crystal; symmetry; system; experimental value; theory; remark; result
FePb₂Se₂Te; P3m1, trigonal; -; -; PBEsol; -; "DOS near EF (about ±0.4 eV) 0.761 states/eV per atom; spin polarisation near the Fermi level -54.76 %; largest local spin magnetic moment μ_spin 3.141 Bohr magnetons"
Mn3Cu3Sn2; P-3m1; 2 + 2 superlattice; -; PBE; -; "DOS near EF (about ±0.4 eV) 0.696 states/eV per atom; spin polarisation near the Fermi level -20.26 %; largest local spin magnetic moment μ_spin 2.817 Bohr magnetons"
Mo2P2O; R-3m; -; -; LDA; -; DOS near EF (about ±0.4 eV) 0.585 states/eV per atom
MnO₃Ru; R3c, rhombohedral; -; -; PBE; -; "DOS near EF (about ±0.4 eV) 0.478 states/eV per atom; spin polarisation near the Fermi level 70.22 %; largest local spin magnetic moment μ_spin 3.005 Bohr magnetons"
ZrTaGe2; Pmmm; -; -; PBEsol; -; DOS near EF (about ±0.4 eV) 0.499 states/eV per atom
N₆NbTa₄V; P6̄, hexagonal; SL with (m, n) = (1, 1); -; r²SCAN; -; DOS near EF (about ±0.4 eV) 0.145 states/eV per atom
MoNi₆Sn; P2₁/m, monoclinic; SL with (m, n) = (2, 2); -; PBE; -; DOS near EF (about ±0.4 eV) 0.800 states/eV per atom
AuCoFe₂; Pmmm, orthorhombic; -; -; PBEsol; -; "DOS near EF (about ±0.4 eV) 0.852 states/eV per atom; spin polarisation near the Fermi level -54.22 %; largest local spin magnetic moment μ_spin 2.675 Bohr magnetons"
Ge₂MoSi₂W; P4mm, tetragonal; SL with (m, n) = (2, 2); -; PBEsol; -; DOS near EF (about ±0.4 eV) 0.165 states/eV per atom
C₂NiY; Amm2, orthorhombic; -; -; LDA; -; DOS near EF (about ±0.4 eV) 0.314 states/eV per atom
Hf₂S₂SeTe; Cm, monoclinic; -; -; rev-vdW-DF2; -; DOS near EF (about ±0.4 eV) 0.185 states/eV per atom
Al₂BiIn₂P₂Sb; Pm, monoclinic; SL with (m, n) = (1, 1); -; r²SCAN; -; DOS near EF (about ±0.4 eV) 0.134 states/eV per atom
Ni; -; -; ordered moment = 0.6 μB (for Ni, reduced to saturation at 0 K); PBE; -; "DOS near EF (about ±0.4 eV) 1.496 states/eV per atom; spin polarisation near the Fermi level -65.70 %; largest local spin magnetic moment μ_spin 0.655 Bohr magnetons"
CoMoRu₂; P6̄m2, hexagonal; -; -; LDA; -; "DOS near EF (about ±0.4 eV) 1.185 states/eV per atom; spin polarisation near the Fermi level 0.52 %; largest local spin magnetic moment μ_spin 0.841 Bohr magnetons"
AlCNbW; P6₃mc, hexagonal; -; -; PBE; -; DOS near EF (about ±0.4 eV) 0.423 states/eV per atom
C₂Ge₄Si₄SnZr; Pmm2, orthorhombic; SL with (m, n) = (2, 2); -; PBEsol; doubtful; DOS near EF (about ±0.4 eV) 0.351 states/eV per atom
Co₃Mn; Pm3̄m, cubic; -; -; RPBE; doubtful; DOS near EF (about ±0.4 eV) 1.964 states/eV per atom
Ir; -; -; Ir (Fm-3m): product of resistivity and mean free path = 3.8 10⁻¹⁶ Ω m² (film, 295 K, by Fuchs' model, Fuchs-Sondheimer fit of resistivity against thickness); TPSS; -; "DOS near EF (about ±0.4 eV) 0.981 states/eV per atom; direction-averaged Drude plasma frequency 10.38 eV; ⟨ρλ⟩ (orientational average) 3.762 10⁻¹⁶ Ω m²"
Bi₂CuMn₂Ni; P4̄m2, tetragonal; -; -; SCAN; -; "DOS near EF (about ±0.4 eV) 0.214 states/eV per atom; spin polarisation near the Fermi level 49.25 %; largest local spin magnetic moment μ_spin 4.168 Bohr magnetons"
Nb₂Re₄TaTi; P2/m, monoclinic; SL with (m, n) = (1, 1); -; PBE; -; DOS near EF (about ±0.4 eV) 0.561 states/eV per atom
HfZrCN; C2/m; 1 + 1 superlattice; -; PBEsol; -; DOS near EF (about ±0.4 eV) 0.246 states/eV per atom
MoNbSi₄TiV; Pmm2, orthorhombic; SL with (m, n) = (1, 1); -; PBEsol; -; DOS near EF (about ±0.4 eV) 0.575 states/eV per atom
AgAl; P4/mmm, tetragonal; SL with (m, n) = (1, 1); -; PBEsol+SOC; -; DOS near EF (about ±0.4 eV) 0.371 states/eV per atom
AgCuPdSn; Pm, monoclinic; -; -; PBEsol; -; DOS near EF (about ±0.4 eV) 0.338 states/eV per atom
Ba₂O₆SnTa; P4/mmm, tetragonal; SL with (m, n) = (1, 1); -; PBE; doubtful; DOS near EF (about ±0.4 eV) 0.131 states/eV per atom
CNTa₂W₂; P2/m, monoclinic; -; -; PBEsol; -; DOS near EF (about ±0.4 eV) 0.445 states/eV per atom
Ge₂NiPt; Pmc2₁, orthorhombic; -; -; PBE; -; DOS near EF (about ±0.4 eV) 0.307 states/eV per atom
ordered Hf₀.₅Ti₀.₅; P3̄m1, trigonal; SL with (m, n) = (2, 2); -; SCAN; -; DOS near EF (about ±0.4 eV) 0.990 states/eV per atom
GeSiTi₂Zr₂; C2/m, monoclinic; SL with (m, n) = (2, 2); -; PBEsol; -; DOS near EF (about ±0.4 eV) 1.131 states/eV per atom
V2SSeTe2; P3m1; -; -; PBE+D3(BJ); -; "DOS near EF (about ±0.4 eV) 0.579 states/eV per atom; spin polarisation near the Fermi level -22.78 %; largest local spin magnetic moment μ_spin 0.726 Bohr magnetons"
InLi₂Sb; P4/mmm, tetragonal; -; -; PBEsol; -; DOS near EF (about ±0.4 eV) 0.299 states/eV per atom
hcp Li; P63/mmc; -; -; PBEsol; -; DOS near EF (about ±0.4 eV) 0.469 states/eV per atom